r2SCAN+rVV10 gives CaPdCl6 (R-3, rhombohedral) a V/N of 23.7 Å³ per atom.

r2SCAN meta-GGA predicts that BaSrCaAs2 (P21/m) has a V/N of 34.8 Å³ per atom.

r2SCAN+D4 gives P4OS4 (P2_1, monoclinic) a V/N of 22.0 Å³ per atom.

r2SCAN+U+rVV10 gives potassium tetrachloromanganate(II) (I4/mmm, tetragonal) a V/N of 27.4 Å³ per atom.

r2SCAN meta-GGA predicts that NaHS (Ama2) has a V/N of 22.0 Å³ per atom.

Measurements on Na2ZnSn2S6 (Fdd2) find a volume of 25.28 Å³/atom (293 K, diffraction). r2SCAN+rVV10 predicts that Na2ZnSn2S6 (Fdd2, orthorhombic) has a V/N of 25.1 Å³ per atom.

r2SCAN+U predicts that CoHfO3 (R-3, rhombohedral) has a V/N of 11.6 Å³ per atom.

r2SCAN+rVV10 predicts that BaCd2ZnSe4 (I-42m) has a V/N of 26.7 Å³ per atom.